Computed values

Compound & Symmetry & System & Functional & Remark & Result & experiment \\
\hline
Sc2InN3 & I4/mmm & Ca substituting for Sc, 1 in 10 & r2SCAN & - & unit cell dimension a 3.239 Å; c 13.84 Å; doped-site bond distance d_avg, averaged over the 6 nearest neighbours 2.397 Å; relative change in mean atomic volume 1.645 % & - \\
alpha′-CoFe(110) surface & - & 7.9 Å film & LDA & doubtful & spin polarization near the Fermi level -54.94 % & - \\
tetragonal WO3 & P4/ncc & (100) surface, 5.2 Å film & r2SCAN & - & EA 5.46 eV & WO3 (P21/c): electron affinity 6.4 eV \\
TiO2 & Pnma & (001) surface, 4.5 Å film & AM05 & - & valence band maximum below the vacuum level 5.95 eV & TiO2 (P42/mnm): ionisation energy 7.36 eV (single crystal, (001) face, photoelectron spectroscopy) \\
monoclinic Mg₂GeSiN₄ & Pc, No. 7 & C atom occupying a N lattice site (site 3 of 4), 1 in 16 & PW91 & - & total spin moment ms of the cell 1 Bohr magnetons; maximum local spin moment 0.667 Bohr magnetons & - \\
rhombohedral TiTaC₂ & R3̄m, No. 166 & P atom occupying a C lattice site, 1 in 14 & r2SCAN & - & unit cell dimension a 3.152 Å; c 15.40 Å; doped-site bond distance d_avg, averaged over the 6 nearest neighbours 2.377 Å; relative change in mean atomic volume 3.340 % & - \\
rhombohedral In₃GaO₆ & R3, No. 146 & - & PBEsol & - & unit cell dimension a 5.392 Å; c 14.23 Å & - \\
orthorhombic SnPbZrTiO₆ & Imm2, No. 44 & - & PBEsol & - & mean separation ⟨d⟩ between tin and its 8 closest neighbors 2.632 Å & - \\
tetragonal Ti₆GaAlC₂ & P4/mmm, No. 123 & Mg atom occupying a Ti lattice site (site 3 of 3), 16.7% Mg & PBEsol & - & DOS within ~0.4 eV of EF 0.672 states/eV per atom & - \\
orthorhombic MgZn₃F₈ & Immm, No. 71 & neutral Zn vacancy defect (site 1 of 2), 36-atom cell, from the pure elements & SevenNet-0 (machine-learned potential) & - & formation energy 7.31 eV & - \\
orthorhombic Al₂B₂Sb₃P & Fmm2, No. 42 & - & PBEsol & - & density 4.645 g/cm³; mean distance to the closest neighbouring atom 2.231 Å; unit cell dimension a 7.641 Å; cell length b 7.754 Å; c 11.39 Å; mean separation ⟨d⟩ between antimony and its 4 closest neighbors 2.481 Å & - \\
Zn2PI & R3m & (11-20) surface, 4.0 Å film & PET-MAD-S 1.6 (machine-learned potential) & - & specific surface energy 0.29 J m⁻² & - \\
MoW2O9 & P-3m1 & - & PET-OMAD-S (machine-learned potential) & - & B0 227 GPa & - \\
monoclinic Sc₅InN₆ & C2/m, No. 12 & - & PBEsol & - & lowest optical phonon frequency at Γ (imaginary shown as negative) 123.0 cm⁻¹ & - \\
trigonal Hf₂S₂SeTe & P3m1, No. 156 & Cl atom occupying a Te lattice site, 1 in 4 & rev-vdW-DF2 & doubtful: it includes the strain energy of another functional's geometry & energy of substitution -1.23 eV & - \\
trigonal GeSi₂ & P3m1, No. 156 & neutral Si vacancy defect (site 4 of 8), 48-atom cell & PBEsol & - & average outward breathing displacement of the defect's nearest neighbours -0.314 Å; maximum host-atom displacement 0.431 Å & - \\